DFT results

half-Heusler LiZnAs [F-43m]; B1WC; calculated band gap 1.5 eV [experiment: band gap = 1.5 eV (direct)]
C1 Ta1 V1 [P2_1/m, no. 11], on the lattice of TiTaC; r2SCAN+SOC; calculated band gap 0.0 eV
Al1 K1 Se1 Te1 [I2_12_12_1, no. 24], on the lattice of AgAlSeTe; DD-r2SCANH; calculated band gap 3.7 eV
In5 P4 Sb1 [I-4m2, no. 119], -3% biaxial strain in the (001) plane, other dimensions held; DFT (r2SCAN) (remark: without LO-TO splitting); top optical phonon 347 cm⁻¹
Cu1 Ni1 Sb1 [F-43m, no. 216]; hybrid DFT (HSE06) (remark: without LO-TO splitting); top optical phonon 238 cm⁻¹
Hf2 In1 N1 [R3m, no. 160]; mBEEF (remark: doubtful: it includes the strain energy of another functional's geometry); energy of formation -1.1 eV per atom
hexagonal-diamond germanium [P6_3/mmc, no. 194], +1.6% biaxial strain in the (0001) plane; Tersoff (force field); volume 23 Å³ per atom [experiment: unstrained Ge (Fd-3m): volume = 22.63 Å³/atom (298 K, diffraction)]
Cr4IrRh3 [I4/mmm]; PET-OMat-S (machine-learned potential); shear modulus (Hill average) 130.9 GPa; Young's modulus (Hill average) 312.1 GPa; highest zone-centre vibration of the computed cell 254.3 cm⁻¹; Poisson's ratio (Hill average) 0.192; longitudinal speed of sound in a polycrystal 5.492 km/s; transverse speed of sound in a polycrystal 3.390 km/s
C1 N2 Nb2 V1 [I4/mmm, no. 139]; DFT (r2SCAN); density of states within about 0.2 eV of the Fermi level 0.498 states/eV per atom; Drude plasma energy (mean over directions) 6.986 eV; Drude plasma energy (in the basal plane) 8.458 eV; Drude plasma energy (along c) 1.827 eV; resistivity times mean free path, ρλ (mean over directions) 6.849 10⁻¹⁶ Ω m²; resistivity times mean free path, ρλ (in the basal plane) 4.690 10⁻¹⁶ Ω m²
Cu1 Ge1 Ti2 [P4/mmm, no. 123], -0.5% biaxial strain in the (001) plane; HSEsol; lowest optical phonon at the zone centre (negative if imaginary) 131.9 cm⁻¹
Ag2 S3 Se1 Y2 [Cm, no. 8]; revTPSS (remark: doubtful: it includes the strain energy of another functional's geometry); energy of formation -1.3 eV per atom
LaAu2Pb2 [I4/mmm]; hybrid DFT (HSE06); lowest optical phonon at the zone centre (negative if imaginary) -42.52 cm⁻¹
Cu2O [Fd-3m]; HSEsol (remark: doubtful: it includes the strain energy of another functional's geometry); energy relative to the Pn-3m structure 130.1 meV/atom
La1 Li1 Mg1 Pd2 [I-4m2, no. 119], -0.8% uniaxial strain along [100]; WC; density of states within about 0.2 eV of the Fermi level 0.485 states/eV per atom
GaBAsSb [Pmm2]; DFT (PBEsol) (remark: without LO-TO splitting); top optical phonon 561 cm⁻¹
L12 TiPd3, +1.5% biaxial strain in the (111) plane, other dimensions held; SevenNet-l3i5 (machine-learned potential) (remark: without LO-TO splitting); top optical phonon 205 cm⁻¹
SrO [P42/mnm]; hybrid DFT (HSE06); volume 23 Å³ per atom [experiment: SrO (Fm-3m): volume = 17.18 Å³/atom (diffraction)]
C2 Hf4 Sb1 Te1 [P-6m2, no. 187]; rVV10; volume 18 Å³ per atom
Si [Ia-3], -2.4% biaxial strain in the (001) plane, other dimensions held; DFT (PBEsol); energy relative to the unstrained cell 14.62 meV/atom; mean in-plane stress, positive in tension -5.880 GPa
Be2 Mg1 S4 Zn1 [P-42m, no. 111], +1% biaxial strain in the (001) plane; SOGGA; energy relative to the unstrained cell 1.035 meV/atom; mean in-plane stress, positive in tension 1.026 GPa
Al2 Nb1 Ta1 V2 [Imm2, no. 44]; DFT-LDA (remark: doubtful: it includes the strain energy of another functional's geometry); energy of mixing from TaVAl and NbVAl in the Imma structure 2.613 meV/atom
TaMoRh6 [P-6m2]; hybrid DFT (HSE06) (remark: doubtful: it includes the strain energy of another functional's geometry); energy of formation -0.5 eV per atom
Ba3 Nb2 O9 Sr1 [P-3m1, no. 164]; hybrid DFT (HSE06); lowest optical phonon at the zone centre (negative if imaginary) -86.60 cm⁻¹
O6 Ti2 W1 [C2, no. 5]; PET-OMat-S (machine-learned potential); bulk modulus 61 GPa